Calculated properties

MnGeP2 (I-42d) by rev-vdW-DF2 -> a 5.515 Å, unit-cell parameter c 10.512 Å
ruthenium dioxide (RuO2) (P4_2/mnm) by vdW-DF3-opt2 -> spin moment per Ru atom 0.00 μ_B
zinc-blende boron antimonide by r²SCAN+D3 -> volume 17.8 Å³ per atom
cesium hexafluorohafnate (Cs2HfF6) (P-3m1) by revPBE -> volume 23.4 Å³ per atom; vs measured: volume = 19.65 Å³/atom (diffraction)
CeAl2 (Fd-3m) by HSE06+D3 -> formation enthalpy -0.64 eV per atom; vs measured: formation enthalpy = -42 kcal/mol (298 K)
PtCu3 (Pm-3m) by rev-vdW-DF2 -> a 3.706 Å; vs measured: a = 3.682 Å (ordered Cu3Au type)
Ba3ThSe7 (barium thorium selenide) (Imm2) by vdW-DF2 -> formation enthalpy -1.74 eV per atom
jacobsite (manganese ferrite) by PBE+D3 (remark: D3 may have made this false) -> calculated VBM–CBM gap 0.00 eV; vs measured: MnFe2O4 (Fd-3m): band gap = 1.5 eV (nanostructure, 6 nm, diffuse reflectance)
Zn2Mo3O8 (zinc molybdenum oxide) (P6_3mc) by optB86b-vdW -> volume 11.1 Å³ per atom; vs measured: volume = 11.06 Å³/atom (293 K, diffraction)
Li2Pt3B (lithium platinum boride) (P4_332) by vdW-DF-cx -> volume 13.0 Å³ per atom; vs measured: volume = 12.84 Å³/atom (diffraction)
palladium ditelluride (PdTe2) (P-3m1) by BLYP -> a 4.180 Å, unit-cell parameter c 5.621 Å; vs measured: a = 4.03, c = 5.12 Å
B2 YAu by HSE06, corrected for spin-orbit coupling -> formation enthalpy -0.90 eV per atom
ilmenite nickel titanate (R-3), geometry: r2SCAN+U by G0W0 from HSE06 -> calculated minimum direct band gap 4.94 eV
potassium thioantimonate (K3SbS4) (Cmc2_1) by B3LYP -> calculated VBM–CBM gap 3.55 eV
antifluorite Mg2Sn (Fm-3m) by r²SCAN+rVV10 -> a 6.741 Å; vs measured: a = 6.76 Å (cF12)
CeRhAs (Pnma) by r2SCAN -> K_0 105 GPa; vs measured: bulk modulus = 70 GPa (250 K, synchrotron powder XRD in a diamond anvil cell to 2.5 GPa)
CsYCdSe3 (Cmcm) by PBE0 -> calculated VBM–CBM gap 3.75 eV; vs measured: optical gap = 2.54 eV (for light along the 11.1 Å axis, at an unstated temperature, by optical absorption, on a single crystal)
Ba3P3O10Cl (Pca2_1), r2SCAN-optimized structure by an optimally tuned hybrid with spin-orbit coupling -> calculated VBM–CBM gap 8.86 eV
V2GeC (P6_3/mmc) by optB86b-vdW (remark: without LO-TO splitting) -> highest-frequency Γ mode without LO–TO splitting 682 cm^-1
Li2TiGeO5 (P4/nmm) by HSE06+D3 -> formation enthalpy -2.47 eV per atom
rutile tin dioxide by r²SCANh -> total (electronic + ionic) dielectric constant 10.7; vs measured: static permittivity = 12.6
CeRu2Si2 (cerium ruthenium silicide) (I4/mmm) by LDA -> volume 16.3 Å³ per atom; vs measured: volume = 17.15 Å³/atom (diffraction)
cyanospinel potassium tetracyanomercurate by revPBE -> formation enthalpy 0.05 eV per atom; vs measured: formation enthalpy = -32.2 kJ/mol
Ce3Ga3Ge2O10S3 (P-62c) by B3LYP -> calculated VBM–CBM gap 3.29 eV